Compound  Space group  System  Method  Remark  Result  observed
Ba1 F6 Ge2  No. 71  -  r2SCAN+rVV10  -  hole effective mass m_h* harmonically averaged over directions 1.817 mₑ  -
Sr2Mg2SiGe  P4mm  -  optB88-vdW  -  DOS within ~0.2 eV of E_F 0.098 states/eV per atom  -
ZrTi2AgN  P4/mmm  -  DFT-r2SCAN  -  lattice parameter a 4.153 Å; lattice parameter c 4.451 Å; density 6.680 g cm⁻³; average nearest-neighbor distance 2.278 Å; min. Ag–1NN distance 2.937 Å; largest Ag–ligand distance in the first coordination shell 3.044 Å  -
Ag2CdI4  P-42m  -  DFT-r2SCAN  -  cell volume per atom 38.4 Å³ per atom  -
Cd1 Hg5 Te6  No. 156  -0.8% uniaxial strain along [0001]  DFT-PBEsol  without LO-TO splitting  highest-frequency Γ mode without LO–TO splitting 149 cm-1  -
Ag1 La1 Se1 Te1  No. 166  -  r2SCANh  -  cell volume per atom 29.8 Å³ per atom  -
GdCo2IrPt2  Imma  -  PBEsol+DMFT  -  largest screened d-shell local moment in the paramagnetic phase 0.995 μB; max. d-shell μ_inst 1.677 μB; ratio of the quasiparticle effective mass to the band mass 2.120  -
Nb1 Si2 Ti1  No. 38  -  DFT-HSE06  -  bulk modulus K 183 GPa  -
Pt1 Ti3  No. 223  -  DFT-HSE06  -  softest optical mode frequency at q = 0 (negative if unstable) 118.7 cm-1  -
Co5 Li1  No. 123  -  PET-OMat-S (machine-learned potential)  -  cell volume per atom 11.3 Å³ per atom  -
Al4 Fe1 Mn3  No. 123  +1.5% biaxial strain in the (110) plane  v2-sregTM  -  DOS within ~0.2 eV of E_F 0.614 states/eV per atom; spin polarization near E_F -38.49 %; largest on-site spin moment 2.117 μB  -
Cd2 Mg1 Te6 Zn3  No. 156  -  r2SCAN+D3(BJ)-ATM  -  hole effective mass m_h* harmonically averaged over directions 0.337 mₑ  -
cubic HgTe  No. 216  +2% uniaxial strain along [111]  DFT-PBEsol  without LO-TO splitting  highest-frequency Γ mode without LO–TO splitting 108 cm-1  HgTe (zinc blende, F-43m): highest zone-centre phonon = 116 cm⁻¹ (film, 1.5 K, resonant Raman scattering)
Rh4 V1  No. 87  -  DFT-PBEsol  -  theoretical band-gap energy 0.00 eV  -
Cd1 Hg1 Mg2 Te4  No. 156  +1% biaxial strain in the (0001) plane  WC  -  energy relative to the unstrained structure 1.274 meV atom⁻¹; mean in-plane stress (negative in compression) 0.657 GPa  -
InAlBP3  Cm  +2.4% uniaxial strain along [010]  DFT-r2SCAN  -  energy relative to the unstrained structure 4.507 meV atom⁻¹; uniaxial normal stress (compression negative) 3.218 GPa  -
AgNaSn2Cl6  R3  -  DFT-PBEsol  -  c13 13.53 GPa; c33 18.74 GPa; c44 4.00 GPa; isotropic Poisson ratio (VRH) 0.432; polycrystalline longitudinal sound velocity 2.458 km/s; speed of sound (shear waves, polycrystal) 0.851 km/s  -
In1 Zr5  No. 189  -  DFT-PBEsol  -  softest optical mode frequency at q = 0 (negative if unstable) 79.39 cm-1  -
O6 Sb1 Sc1 Zn2  No. 146  +3.6% uniaxial strain along [0001]  DFT-r2SCAN  -  softest optical mode frequency at q = 0 (negative if unstable) 87.96 cm-1; one-third of the trace of the high-frequency dielectric tensor 4.243; long-wavelength refractive index n_∞ averaged over polarisation directions 2.060; linear birefringence (e-ray index minus o-ray index) 0.003  -
Ga3BP3Bi  Amm2  -  r2SCAN+D3(BJ)  -  theoretical minimum vertical band gap 0.680 eV  -
BiCu2Sn4  R-3m  -  DFT-HSE06  without LO-TO splitting  highest-frequency Γ mode without LO–TO splitting 154 cm-1  -
Ag2 Au1 Pt1  No. 99  -  r2SCAN+SOC  -  theoretical band-gap energy 0.00 eV  -
W3Mn  Cmmm  -  vdW-DF-cx  -  magnetization M 0.37 μB per atom  -
orthorhombic NiGe  -  +0.8% biaxial strain in the (010) plane  vdW-DF2  -  DOS within ~0.2 eV of E_F 0.335 states/eV per atom  -